Calculated properties

tetragonal InCu2BSe4 (I-4) by r²SCANh => magnetic moment per atom 0.00 Bohr magnetons per atom
orthorhombic Ge3Te4 (P212121) by r²SCAN+rVV10 => magnetic moment per atom 0.00 Bohr magnetons per atom
monoclinic V12HfCa3O32 (C2/m) by r²SCAN+U (remark: the magnetic order is undecided) => magnetic moment per atom 0.12 Bohr magnetons per atom
tetragonal LaRbSe4 (P4/nbm) by r²SCAN+rVV10 => magnetic moment per atom 0.00 Bohr magnetons per atom
monoclinic Mo4Sm2CaO16 (C2/c) by DFT-HSE06 (remark: 4f moments left out) => magnetic moment per atom 0.00 Bohr magnetons per atom
tetragonal TiHf2Si2 (P4/mbm) by DFT-r2SCAN => magnetic moment per atom 0.00 Bohr magnetons per atom
tetragonal RhLaSi3 (I4mm) by DFT-r2SCAN => magnetic moment per atom 0.00 Bohr magnetons per atom
tetragonal AlInBaTe4 (P4/nbm) by r²SCAN+rVV10 => magnetic moment per atom 0.00 Bohr magnetons per atom
PdTe5 (P2/m) by DFT-r2SCAN => magnetic moment per atom 0.00 Bohr magnetons per atom
monoclinic Ni7Bi16CaO48 (C2/m) by r²SCAN+U (remark: the magnetic order is undecided) => magnetic moment per atom 0.03 Bohr magnetons per atom
defect chalcopyrite In2CdTe4 (I-4) by DFT-r2SCAN => magnetic moment per atom 0.00 Bohr magnetons per atom
tetragonal Al2ScSi (P4/mmm) by DFT-r2SCAN => magnetic moment per atom 0.00 Bohr magnetons per atom
monoclinic AlIn3Sr3 (C2/m) by r²SCAN+rVV10 => magnetic moment per atom 0.00 Bohr magnetons per atom
CaLaCoNbO6 (Pc) by DFT-r2SCAN => magnetic moment per atom 0.00 Bohr magnetons per atom
trigonal CoMoTi4 (P3m1) by DFT-r2SCAN => magnetic moment per atom 0.35 Bohr magnetons per atom
orthorhombic SnCaO3 (Cmcm) by r²SCAN+rVV10 => magnetic moment per atom 0.00 Bohr magnetons per atom
LT-Mo2ZrO8 by DFT-r2SCAN => magnetic moment per atom 0.00 Bohr magnetons per atom
orthorhombic TiSe5 (Cmcm) by r²SCAN+rVV10 => magnetic moment per atom 0.00 Bohr magnetons per atom
monoclinic Zn16Mg7CaAs16 (C2/m) by r²SCANh => magnetic moment per atom 0.00 Bohr magnetons per atom
monoclinic Mn2Ge3O8 (C2/m) by r²SCAN+U+rVV10 => magnetic moment per atom 0.00 Bohr magnetons per atom
orthorhombic SrLiBS3 (Pnma) by DFT-r2SCAN => magnetic moment per atom 0.00 Bohr magnetons per atom
triclinic In8As8OS31 (P1) by HSEsol => magnetic moment per atom 0.00 Bohr magnetons per atom
NiAs-type SnIr by DFT-r2SCAN => magnetic moment per atom 0.00 Bohr magnetons per atom
tetragonal Zn2Ni9Mo (P4/mmm) by DFT-r2SCAN (remark: the magnetic order is undecided) => magnetic moment per atom 0.00 Bohr magnetons per atom
monoclinic Sn7CrAl16O32 (Cm) by DFT-r2SCAN (remark: the magnetic order is undecided) => magnetic moment per atom 0.07 Bohr magnetons per atom
RuGe63 (P-43m) by DFT-r2SCAN => magnetic moment per atom 0.00 Bohr magnetons per atom
orthorhombic Y6GeS4 (Cmcm) by r²SCAN+rVV10 => magnetic moment per atom 0.00 Bohr magnetons per atom
tetragonal Nd2SrSe4 (I-42d) by r²SCAN+rVV10 (remark: 4f moments left out) => magnetic moment per atom 0.00 Bohr magnetons per atom
cubic Tl3Sm (Pm-3m) by DFT-r2SCAN (remark: 4f moments left out) => magnetic moment per atom 0.00 Bohr magnetons per atom
rhombohedral CrSiTe3 (R-3) by DFT-r2SCAN (remark: the magnetic order is undecided) => magnetic moment per atom 0.60 Bohr magnetons per atom [lab value: saturation moment per atom 0.56 μB (single crystal, 2 K, vibrating sample magnetometry)]
Zn7MnHf8F48 (R-3) by PBE0 (remark: the magnetic order is undecided) => magnetic moment per atom 0.08 Bohr magnetons per atom
tetragonal CdHg7Mg8Si16As32 (I-4) by r²SCANh => magnetic moment per atom 0.00 Bohr magnetons per atom